First-principles data

Q: What does LDA give for 1T-titanium diselenide ((0001) in-plane biaxial strain of +2%)?
A: The volume is 20.3 Å³ per atom.
Measurements on unstrained TiSe2 (P-3m1) find a volume of 21.60 Å³/atom (diffraction).